crystal, space group, system, method, remark, result, lab value
Ca₂TiFeO₆, P4/mmm, -, PET-OMat-S (machine-learned potential), -, lowest optical phonon at the zone centre (negative if imaginary) -92.24 cm⁻¹, -
β-HfNCl, -, -, PBE+D3(BJ), -, lattice constant a 3.574 Å; lattice constant c 27.67 Å; density 7.420 g/cm³; mean distance to the nearest neighbour 2.321 Å; shortest distance from Hf to its first shell of neighbours 2.111 Å; longest distance from Hf to its first shell of neighbours 2.165 Å, "a = 3.577, c = 27.711 Å (single crystal, single-crystal X-ray diffraction)"
SnSi3O8, P2/m, "+1.5% uniaxial strain along [001], other dimensions held", DFT-PBEsol, -, static dielectric constant 12.1, -
Li₂HgCrF₇, Ima2, -, PBE+U, -, largest spin moment on one atom 2.900 μB, -
MgZnAl₄O₈, F4̄3m, -, rigid-ion Morse (force field), without LO-TO splitting, highest zone-center phonon 951 cm-1, -
BaPtSi₃, I4mm, uniaxial strain ε = -0.5% along [001], DFT-PBEsol, without LO-TO splitting, highest zone-center phonon 355 cm-1, -
MgGeN₂, R3m, -0.75% equibiaxial strain in (0001), DFT-PBEsol, -, volume 11.8 Å³/atom, -
Tl₂SbBi, P4/mmm, -, PBE+D3(BJ), -, volume 29.5 Å³/atom, -
Sr₃O₂Se, I4/mmm, -, MACE-MPA-0 (machine-learned potential), -, volume 23.2 Å³/atom, -
AlB₃N₄, Imm2, -, vdW-DF-C09, doubtful: it includes the strain energy of another functional's geometry, formation energy -1.08 eV/atom, -
Al₄P₂AsSb, P4̄2m, -, GW (G₀W₀@PBE), -, computed band gap 1.13 eV, -
GeSi₃O₈, C2/m, +1.5% equibiaxial strain in (010), PET-MAD-S 1.6 (machine-learned potential), -, "energy relative to the unstrained cell 5.198 meV/atom; mean in-plane stress, positive in tension 6.491 GPa", -
TiGeSi4N8, Pm, -, PET-MAD-S 1.6 (machine-learned potential), -, lowest optical phonon at the zone centre (negative if imaginary) 130.2 cm⁻¹, -
ZrPtS₂Se₂, P2/m, -, GW (G₀W₀@PBE), -, computed smallest direct gap 1.216 eV, -
Fe3Co5, Pmm2, "+1.5% uniaxial strain along [001], other dimensions held", EAM (force field), -, "energy relative to the unstrained cell 2.542 meV/atom; uniaxial stress, positive in tension 4.730 GPa", -
Sr₂HfTiO₆, Amm2, -, SevenNet-0 (machine-learned potential), -, lowest optical phonon at the zone centre (negative if imaginary) 69.03 cm⁻¹, -